Computed values

crystal & space group & system & theory & result & experiment \\
\hline
tetragonal ordered AgGa₀.₅Al₀.₅Se₂ & I4̄, No. 82 & - & AMSET without the carriers' screening of phonons (r2SCAN's bands fitted to HSE06's, with spin-orbit coupling) & relative contribution of polar optical phonons to electron scattering in the pure crystal at 600 K 94 %; n-type power factor anisotropy at 600 K (AMSET, best-axis peak over worst-axis value at the same doping) 1.0; maximum n-type power factor along the best axis at 600 K (AMSET) 4.8 μW/(cm K²); n-type electrical conductivity from AMSET at a carrier density of 10¹⁹ cm⁻³ and T = 600 K 174 S/cm; μe (n = 10¹⁹ cm⁻³, 600 K, AMSET) 109 cm2/V·s & - \\
monoclinic Ga4 O7 Sr1 & C2/c, No. 15 & - & r2SCAN+rVV10 & magnetic moment 0.0 μB/atom & - \\
tetragonal Ag1 As1 Cu2 Te4(102) slab & I4̄2m, No. 121 & - & r2SCAN+rVV10 & vacuum work function 5.3 eV & - \\
triclinic Ag1 Ga1 S5 Zn3 & P1, No. 1 & - & derived from AMSET without the carriers' screening of phonons (r2SCAN's bands fitted to HSE06's, with spin-orbit coupling), and from the phonons' Boltzmann equation (r2SCAN+rVV10) & peak p-type ZT at 900 K with the lattice thermal conductivity scaled from 300 K 0.304 & - \\
MgIn2O4 & P4122 & temperature: 300 & Boltzmann equation in r2SCAN & directionally averaged lattice thermal conductivity κL at 300 K from the r2SCAN phonon BTE 14.52 W m-1 K-1; lattice thermal conductivity along the least conductive direction at 300 K (BTE, r2SCAN) 14.13 W m-1 K-1; highest-to-lowest directional ratio of lattice thermal conductivity κl at 300 K obtained by solving the BTE with r2SCAN force constants 1.08; r2SCAN Boltzmann-equation mean phonon linewidth relative to frequency at 300 K 1.23 %; relative coherence contribution to the lattice thermal conductivity at 300 K (BTE, r2SCAN) 2.33 % & - \\
tetragonal Co1 Ta1 Ti2 & P4/mmm, No. 123 & - & r2SCAN+rVV10 & bulk modulus K 161 GPa & - \\
tetragonal Al5 Rh1 & I4/mcm, No. 140 & - & r²SCAN & magnetic moment 0.0 μB/atom & - \\
tetragonal silicon disulfide & P4₂/nmc, No. 137 & - & r2SCAN+rVV10 & modulus of rigidity (G) 23 GPa; elastic modulus (E) 56 GPa & - \\
triclinic Al1 Ni1 O3 & P1̄, No. 2 & - & r²SCAN & modulus of rigidity (G) 125 GPa; elastic modulus (E) 317 GPa & - \\
LiPrAg2P2 & P-3m1 & - & r2SCAN+rVV10 & mean atomic volume 18 Å³ per atom & - \\
L12 Mn₃Ge & - & - & r²SCAN & maximum local magnetic moment 3.51 μ_B; magnetization 0.00 T; Fermi-level spin polarization magnitude 0.00 %; energy advantage of parallel spin alignment over the best alternative arrangement -115 meV per magnetic atom & ordered moment = 0.87 μB (powder, for Mn, saturation magnetisation per Mn); Mn3Ge (D0_22, I4/mmm): saturation magnetisation = 0.09 T (298 K) \\
orthorhombic Mg2 O4 Pb1 & Imma, No. 74 & - & r²SCAN & bulk modulus K 131 GPa & - \\
cubic Ba6 Ni1 Sr2 & Fm3̄m, No. 225 & - & r²SCAN & ρ_calc 3.41 g/cm^3; decomposition energy (negative if stable) 33 meV/atom; cohesive energy (E_coh) 2.26 eV atom⁻¹; density of states at the Fermi level 0.86 per eV per atom & - \\
orthorhombic Ca2 Cd5(112) slab & Ibam, No. 72 & - & r²SCAN & vacuum work function 3.5 eV & - \\
trigonal In2 Mo1 O6 & P321, No. 150 & - & HSE & computed band-gap energy 3.4 eV & - \\
Mn2Co3Si & P-3m1 & (10-13) surface & r²SCAN & γ_surf 2.6 J/m^2 & - \\
orthorhombic As3 Rb2(111) slab & Fmmm, No. 69 & - & r²SCAN & γ_surf 0.1 J/m^2 & - \\
tetragonal Ge3 Hf5(101) slab & I4/mcm, No. 140 & - & r²SCAN & vacuum work function 3.7 eV & - \\
PrMo2Si2C & P4/mmm & - & r2SCAN+rVV10, from the optical spectrum & conduction-electron plasma energy 3.92 eV & - \\
monoclinic Sc5 Se6 & C2/m, No. 12 & - & r²SCAN & electron-phonon resistivity at 300 K along the direction of highest conductivity 31.78 μΩ·cm & - \\
monoclinic Ca1 O6 Pb2 U1 & P2₁/c, No. 14 & - & r²SCAN & modulus of rigidity (G) 36 GPa; elastic modulus (E) 88 GPa & - \\
orthorhombic Ba1 Lu2 Te4 & Pnma, No. 62 & - & r2SCAN+rVV10 & mean atomic volume 34 Å³ per atom & volume = 33.78 Å³/atom (293 K, diffraction) \\
monoclinic F2 Ge1 H4 N2 & C2/m, No. 12 & - & BSE on r2SCAN & nitrogen K-edge XANES linear dichroic signal 7.40 Mb; BSE depth of the lowest-energy N K-edge XAS peak below the CBM 1.7 eV & - \\
rhombohedral F6 Mg1 Pt1 & R3̄, No. 148 & - & r²SCAN & bulk modulus K 37 GPa & - \\
monoclinic monocalcium aluminate & P2₁, No. 4 & - & r2SCANh & formation energy per atom -3.3 eV atom⁻¹ & CaAl2O4 (monoclinic, P21/c): formation enthalpy = -3.439 eV/atom \\
benitoite-type BaSi₄O₉ & - & - & AMSET (on r2SCAN's bands) & electron mobility in the photodiode 17.5 cm2/V·s; mobility μp of holes in the photodiode material 2.4 cm2/V·s & - \\
cubic Ga1 Nb6 Pd1 & Pm3̄, No. 200 & - & r²SCAN & mean atomic volume 17 Å³ per atom & - \\
monoclinic Cu2 S3 Se1 Si1 Zn1 & Cm, No. 8 & - & r2SCAN+rVV10 & bulk modulus K 87 GPa & - \\
monoclinic Ba2 O9 V3 & P2₁, No. 4 & - & Boltzmann equation in r2SCAN+U & relative contribution of phonon coherences to the lattice thermal conductivity at 300 K (BTE, r2SCAN+U) 41.92 %; mean fractional phonon linewidth ⟨Γ/ω⟩ at T = 300 K from r²SCAN+U 5.2 % & - \\
orthorhombic ordered Mg₀.₄Cd₀.₆Se & Cmc2₁, No. 36 & - & r²SCAN & mean atomic volume 28 Å³ per atom & - \\
monoclinic K2 O4 Zn3(201̄) slab & C2/c, No. 15 & - & r²SCAN & γ_surf 0.7 J/m^2 & - \\
RbHg3Br7 & C2/m & - & r2SCAN+rVV10 & mean atomic volume 32 Å³ per atom & - \\